| Crystal | Space group | System | Functional | Remark | Result | lab value |
|---|---|---|---|---|---|---|
| tetragonal Co2TiSi2 | I4/mmm | - | HSE12s | - | volume per atom 12.2 Å^3/atom | - |
| NbSi2C3 | Imm2 | - | HSE06 | - | lowest zone-centre optic mode frequency (negative when imaginary) 167.2 cm-1 | - |
| MgZr2Rh | P4mm | at 4.5 GPa | HSE06 | without LO-TO splitting | highest Γ-point phonon frequency 306 cm-1 | - |
| Ni3Sn-type LaAl3 | P63/mmc | - | r²SCAN | - | electron-phonon resistivity at 300 K 24.5 μΩ·cm | - |
| monoclinic Al3BNP3 | Cm | pressure: 6 GPa | r²SCAN | - | volume per atom 14.9 Å^3/atom | - |
| tetragonal Cr2Mn3Al | P4/mmm | pressure: 20 GPa | r²SCAN | - | volumetric strain -6.644 % | - |
| rhombohedral ordered Sc0.6In0.2Al0.2N | R3m | - | PET-OMAD-S (machine-learned potential) | without LO-TO splitting | highest Γ-point phonon frequency 675 cm-1 | - |
| hexagonal Ti2SnN | P63/mmc | - | HSE06 | - | calculated band gap 0.00 eV | - |
| tetragonal Ag2Cu2TiTe4 | I-42m | - | MACE-MPA-0 (machine-learned potential) | without LO-TO splitting | highest Γ-point phonon frequency 236 cm-1 | - |
| Co4HfNbSi4 | Cmmm | - | HSE06 | - | volume per atom 12.7 Å^3/atom | - |
| LaTi3 | P-6m2 | - | r²SCAN | - | density 5.651 g cm⁻³; average nearest-neighbor distance 2.889 angstrom; unit cell dimension a 3.064 angstrom; lattice constant c 10.21 angstrom; average nearest-neighbor distance at the 12-coordinate Ti site 3.041 angstrom | - |
| hexagonal Nb4N2PAs | P-6m2 | - | r²SCAN | - | calculated band gap 0.00 eV | - |
| rhombohedral Ti4TaV3C4 | R3m | - | HSE06 | - | volume per atom 12.2 Å^3/atom | - |
| MgYCuAsP | Cm | - | PBEsol | - | bulk modulus B0 73 GPa | - |
| Ga3AsP2 | Cmc21 | - | HSE06 | - | calculated smallest valence-to-conduction band gap at the same k-point 1.835 eV | - |
| rhombohedral ordered Ca2AsBr0.5I0.5 | R-3m | [11-20], [1-100] shear strain component = +3% | r²SCAN | - | lowest zone-centre optic mode frequency (negative when imaginary) 41.00 cm-1; ε∞ (isotropic average) 5.458; orientationally averaged refractive index in the long-wavelength limit 2.336 | - |
| Sn3S5Te | P31m | - | vdW-DF-C09 | doubtful: it relaxed to a cell whose proportions differ from the given one's by over 8% | lowest zone-centre optic mode frequency (negative when imaginary) 52.85 cm-1 | - |
| Ruddlesden-Popper Ba2SnO4 | I4/mmm | +1.6% biaxial strain parallel to (001) | rev-vdW-DF2 | - | total energy per atom referenced to zero strain 4.587 meV atom⁻¹; avg. in-plane stress (+ = tension) 2.895 GPa | - |
| alpha-GeTe | R3m | [1-100] axis strained uniaxially by -0.5% | LDA | - | volume per atom 26.0 Å^3/atom | unstrained GeTe (Fm-3m): volume = 26.81 Å³/atom (diffraction) |
| TaNbO2I4 | Cm | - | r²SCAN+D3(BJ) | - | ΔHf -1.64 eV per atom | - |
| cubic ordered Na0.75Li0.25Br | Pm-3m | - | PBEsol | doubtful: the cell and its end members may not have kept one structure | ΔH_mix relative to NaBr (Fm-3m) and LiBr (Fm-3m) 21.55 meV atom⁻¹ | - |
| tetragonal LaPt2Cd2 | I4/mmm | - | rev-vdW-DF2 | doubtful: it includes the strain energy of another functional's geometry | ΔHf -0.71 eV per atom | - |
| Ca2ZnNi2 | Immm | +1.6% biaxial strain in the (100) plane, other dimensions held | SevenNet-l3i5 (machine-learned potential) | - | total energy per atom referenced to zero strain 3.716 meV atom⁻¹; avg. in-plane stress (+ = tension) 1.830 GPa | - |
| monoclinic Ti2NbC2 | C2/c | - | PBEsol | - | mean density of states in a window of roughly ±0.2 eV centred on EF 0.495 states/eV per atom; shear modulus (VRH average) 128.7 GPa; modulus of elasticity (Hill average) 317.2 GPa; Poisson's ratio νH in the Hill approximation 0.232; longitudinal sound velocity vl (polycrystalline) 7.999 km/s; transverse elastic wave velocity in the polycrystal 4.725 km/s | - |